First-principles data

r2SCAN+U+rVV10 run on VSe2O6 (P4cc) finished: density ρ = 4.20 g/cc, E_compound − E_competing phases = 7 meV per atom
r2SCAN run on NbMoSn2 intermetallic (Cmmm) finished: V/N = 22.2 A^3/atom
r2SCAN run on barium lanthanum niobium oxide (BaLaNbO5) (P21/c) finished: calculated energy gap = 2.25 eV
r2SCAN run on Ti3WN6 (P-3) finished: calculated energy gap = 0.00 eV
r2SCAN run on palladium vanadium selenide (Pd2VSe6) (P-3m1) (remark: the magnetic order is undecided) finished: maximum local magnetic moment = 1.42 μ_B, saturation magnetization = 0.06 T, magnitude of the spin polarization at the Fermi level = 34 %, ferromagnetic stabilization energy relative to the lowest competing magnetic order = 0.0 meV per magnetic atom
r2SCAN run on platinum titanium oxide (PtTiO4) (P21/c), no spin finished: density ρ = 8.03 g/cc, E_coh per atom = 5.59 eV/atom
r2SCAN run on molybdenum gallium boride (MoGa2B) (Cmcm) finished: magnetic moment per atom = 0.00 μ_B/atom
r2SCAN+rVV10 run on Rh3SbTe5 (P212121) finished: ΔHf = -0.49 eV/atom
r2SCAN run on In2Al intermetallic (P4/nmm) finished: magnetic moment per atom = 0.00 μ_B/atom
r2SCANh run on cobalt chromium telluride (CoCr4Te8) (P-3m1) finished: calculated energy gap = 0.00 eV
r2SCAN+rVV10 run on chromium tin telluride (Cr2SnTe5) (P63/mmc) finished: density ρ = 6.56 g/cc, E_compound − E_competing phases = 151 meV per atom, E_coh per atom = 3.14 eV/atom, D(EF) = 0.46 per eV per atom
r2SCAN+rVV10 run on Sr3Ca6SiSb2N2 (P-3m1) finished: ΔHf = -0.98 eV/atom
r2SCAN run on Y2Fe14Co3 intermetallic (R-3m) finished: V/N = 13.6 A^3/atom
r2SCAN+U+rVV10 run on Cu2As2O7 (Fdd2) finished: V/N = 11.9 A^3/atom [observed: Cu2As2O7 (C2/c): volume 12.40 Å³/atom (293 K, diffraction)]
r2SCAN run on LaV2Cu2 intermetallic (P3m1) finished: magnetic moment per atom = 0.00 μ_B/atom
r2SCAN run on lanthanum tungsten nitride (La3WN5) (P4/ncc), no spin finished: ΔHf = -1.46 eV/atom
r2SCAN+U run on indium titanium ruthenium oxide (InTi2RuO5) (P21/m) finished: ΔHf = -2.47 eV/atom
r2SCAN run on Sc2In (P63/mmc) finished: modulus of rigidity = 43 GPa, elastic modulus = 107 GPa
r2SCAN, initial state alone run on tungsten rhenium carbide (W2Re10C7) (P63/mmc), element: C finished: mean initial-state C 1s core-level binding energy = 284.49 eV, site-to-site spread (max − min) of C 1s binding energies in the initial-state approximation = 0.97 eV
r2SCAN run on LuZrO3F (P21) finished: magnetic moment per atom = 0.00 μ_B/atom
r2SCAN+rVV10 run on MoS (molybdenum monosulfide) (C2/m) finished: ΔHf = -0.69 eV/atom
r2SCAN+rVV10 run on copper mercury tin selenide (Cu2Hg2SnSe5) (C2) finished: magnetic moment per atom = 0.00 μ_B/atom
r2SCAN+rVV10 run on magnesium cobalt antimonide (MgCoSb2) (Pnma) finished: V/N = 20.2 A^3/atom
r2SCAN run on manganese iron carbide (Mn5Fe3C4) (Amm2) finished: bulk modulus B0 = 107 GPa